r2SCAN+D3(BJ) gives SiC$_3$N$_4$ (Pm, No. 6) an average volume per atom of 7 Å3/atom.
SevenNet-0 (machine-learned potential) predicts that defect chalcopyrite Ga$_2$MgSe$_4$ has an average volume per atom of 26 Å3/atom.
LAK predicts that NiFeMn$_2$ (Pmm2, No. 25) (at 2 GPa) has an average volume per atom of 11 Å3/atom.
HSE06 predicts that GaAl3N4 (C2/m) has an average volume per atom of 8 Å3/atom.
r2SCAN+SOC gives InAlCd$_4$Sr$_2$Si$_2$ (C2, No. 5) an average volume per atom of 24 Å3/atom.
LDA predicts that ZnCuAs (Cmcm, No. 63) has an average volume per atom of 15 Å3/atom.
HSE06 predicts that CrB-type NiB has an average volume per atom of 8 Å3/atom. In the lab, it shows a volume of 8.02 Å³/atom (diffraction).
HSE06 predicts that CdPbF6 (R-3) (remark: doubtful: it relaxed to a cell whose proportions differ from the given one's by over 8%) has an average volume per atom of 18 Å3/atom.
LDA+SOC predicts that AlMoW$_2$ (P4$_2$/mmc, No. 131) has an average volume per atom of 15 Å3/atom.
PET-OMAD-S (machine-learned potential) predicts that Al4PAsSb2 (Amm2) has an average volume per atom of 25 Å3/atom.
HSE06 predicts that Al$_4$PNSb$_2$ (P$\bar{4}$m2, No. 115) has an average volume per atom of 21 Å3/atom.
HSEsol gives Pb$_2$Si$_3$C$_4$Ge (R3m, No. 160) (at 6 GPa) an average volume per atom of 14 Å3/atom.
PET-OMat-S (machine-learned potential) gives Cu2Al (Cmcm) an average volume per atom of 13 Å3/atom.
PBEsol predicts that Au5GeSb (P4/mmm) has an average volume per atom of 19 Å3/atom.
HSE06 predicts that Ru$_3$Ti$_2$Ta (P4/mmm, No. 123) has an average volume per atom of 15 Å3/atom.
GFN1-xTB (tight binding) predicts that Al$_2$Ga$_2$BAs$_5$ (R3m, No. 160) (+0.5% biaxial strain in the (10-10) plane) has an average volume per atom of 21 Å3/atom.
PET-MAD-S 1.6 (machine-learned potential) predicts that HgTe (P6$_3$/mmc, No. 194) has an average volume per atom of 29 Å3/atom. Experiment gives HgTe (F-43m) a volume of 33.70 Å³/atom (diffraction).
rVV10 predicts that 1T-NbTe2 (P-3m1) (at 2 GPa) has an average volume per atom of 27 Å3/atom. As measured, NbTe2 (C2/m) at ambient pressure has a volume of 26.20 Å³/atom (diffraction).
N12 predicts that VZr$_2$HfN$_4$ (P3m1, No. 156) has an average volume per atom of 11 Å3/atom.
r2SCAN+rVV10 predicts that L12 TiPt3 (Pm-3m) (at 8 GPa) has an average volume per atom of 15 Å3/atom. As measured, TiPt3 (Pm-3m) at ambient pressure has a volume of 14.80 Å³/atom (diffraction).
HSE06 predicts that Ag$_4$PtPd$_4$ (I4/mmm, No. 139) (+2% uniaxial strain along [001]) has an average volume per atom of 16 Å3/atom.
PET-OMAD-S (machine-learned potential) predicts that PdTe (Cmcm) has an average volume per atom of 22 Å3/atom. When PdTe (P63/mmc) is measured, the volume is 21.17 Å³/atom (diffraction).
r2SCAN+rVV10 gives SrGe$_2$Br$_3$Cl$_3$ (Cm, No. 8) an average volume per atom of 29 Å3/atom.
PBEsol gives AgBC$_4$N$_4$ (P$\bar{4}$3m, No. 215) an average volume per atom of 18 Å3/atom.